First-principles data

[PBEsol+SOC] U2RhIn8 (P4/mmm, tetragonal) (remark: not the ground state): N(E) within ~0.4 eV of EF = 1.230 states/eV per atom, maximum local spin moment = 1.872 μB, magnitude of the largest atomic orbital magnetic moment = 2.643 μB [experiment: ordered moment = 1.7 μB (single crystal, for U, single-crystal neutron diffraction)]
[HSE06] Y4Rh3Pt (P4/mmm, tetragonal): N(E) within ~0.2 eV of EF = 0.362 states/eV per atom
[PBEsol] Ba4Pt (Pm-3m, cubic): V/N = 48.4 A^3/atom
[r2SCAN+rVV10] NbSn4S8Se2 (P3m1, trigonal), +3% shear strain between [11-20] and [0001]: nearest-neighbor distance averaged over all atoms = 2.566 Å, shortest Se nearest-neighbour distance = 2.640 Å, longest center-to-vertex distance in the Se coordination polyhedron = 2.665 Å
[PBEsol+DMFT] CoPd3 (R-3m, rhombohedral), at 10 GPa: largest lasting magnetic moment of any d shell in the paramagnetic regime = 1.761 μB, largest instantaneous d-shell moment m_inst = 2.009 μB, quasi-particle mass in units of the bare band mass = 3.078
[r²SCAN] ordered AlP0.5Sb0.5 (I-42d, tetragonal), -2.4% uniaxial strain along [100]: electron effective mass m* = 0.34 m₀
[r²SCAN] CZGeS (Ama2, orthorhombic), -2% biaxial strain in the (001) plane: median optical transition energy = 5.008 eV, elastic strain energy = 4.957 meV atom⁻¹, avg. in-plane stress (+ = tension) = -2.144 GPa
[r²SCAN] Ca2HfTiO6 (I4/m, tetragonal), at 1.5 GPa: V/N = 11.9 A^3/atom
[BEEF-vdW] strontium orthoplumbate (I4/mmm, tetragonal): Debye temperature derived from elastic moduli = 360.1 K
[optB86b-vdW] RuAl2B2 (P4/mbm, tetragonal): N(E) within ~0.2 eV of EF = 0.237 states/eV per atom
[HSE06] Pd3Te8 (R-3), +2.4% uniaxial strain along [0001]: computed E_gap = 0.00 eV
[HSE06] Cu2HgSiS4 (I-42m, tetragonal): unit-cell parameter a = 5.472 Å, lattice parameter c = 10.42 Å, density ρ = 5.150 g/cc, nearest-neighbor distance averaged over all atoms = 2.241 Å, shortest Hg nearest-neighbour distance = 2.566 Å, longest center-to-vertex distance in the Hg coordination polyhedron = 2.566 Å [experiment: Cu2HgSiS4 (orthorhombic, Pmn21): density = 5.2271 g/cm³ (X-ray density)]
[r²SCAN] ordered Cd0.25Hg0.75Te (I-42m, tetragonal), -2% biaxial strain in the (100) plane: V/N = 35.0 A^3/atom
[PBEsol] MnTi2Se4 (C2/m), spins parallel: V/N = 18.7 A^3/atom
[vdW-DF-cx] MgRuIn (Amm2, orthorhombic): V/N = 16.9 A^3/atom
[GLLB-SC] B7As3Sb4 (R3, rhombohedral), -3.6% biaxial strain in the (0001) plane, other dimensions held: electron effective mass m* = 0.34 m₀
[SCAN+rVV10] O (P41212): maximum local spin moment = 0.834 μB
[PBEsol] Zr3Si5C8 (P3m1, trigonal): electron effective mass m* = 0.85 m₀
[r²SCAN] CoRh3Bi4P4 (P1), -3% biaxial strain in the (100) plane: elastic strain energy = 30.00 meV atom⁻¹, avg. in-plane stress (+ = tension) = -8.605 GPa
[r²SCAN] Mg2CdHgTe4 (I-4, tetragonal), -3% biaxial strain in the (001) plane: harmonic average of the effective mass of holes over crystal directions = 0.308 m₀, elastic strain energy = 8.160 meV atom⁻¹, avg. in-plane stress (+ = tension) = -1.275 GPa
[PBEsol] CoPt12Li3 (P4/mmm, tetragonal): formation energy from the elements = -0.31 eV per atom
[PBEsol+DMFT] NbW2Re4 (I4mm): largest lasting magnetic moment of any d shell in the paramagnetic regime = 0.014 μB, largest instantaneous d-shell moment m_inst = 1.689 μB, quasi-particle mass in units of the bare band mass = 1.011
[PET-OMat-S (machine-learned potential)] Sc5SnSe4 (I4/m, tetragonal): V/N = 21.6 A^3/atom
[PET-OMat-S (machine-learned potential)] HfWV2C4 (C2/m, monoclinic): lowest zone-centre optic mode frequency (negative when imaginary) = 64.11 cm-1
[PBEsol] Fe6InSi (R-3m, rhombohedral), spins ferromagnetic: V/N = 11.9 A^3/atom
[GW (G₀W₀@r2SCAN)] BaLi4Sb2 (R-3m, rhombohedral), +6.75% shear strain between [0001] and [11-20]: computed Eg (direct) = 1.907 eV, median optical transition energy = 4.184 eV
[PBEsol] Cu2HgSnTe4 (I-42m), +2.4% uniaxial strain along [001]: elastic strain energy = 1.776 meV atom⁻¹, applied uniaxial stress (σ > 0 for tension) = 0.843 GPa
[rev-vdW-DF2] NbTe3 (P21/m): N(E) within ~0.4 eV of EF = 0.559 states/eV per atom
[PBEsol] La3Mg4Tb (P4/mmm, tetragonal): formation energy from the elements = -0.08 eV per atom
[LDA] RbPdF6 (R-3m, rhombohedral): V/N = 13.5 A^3/atom
[PBEsol] LaSc3O6 (Imm2, orthorhombic), -0.5% biaxial strain in the (010) plane: V/N = 12.3 A^3/atom
[PBEsol] TiCrNi6 (Pmm2): density ρ = 8.609 g/cc, nearest-neighbor distance averaged over all atoms = 2.427 Å, unit-cell parameter a = 4.048 Å, b-axis length = 4.950 Å, lattice parameter c = 4.351 Å, average distance from the Ti site to its 12 nearest neighbors = 2.510 Å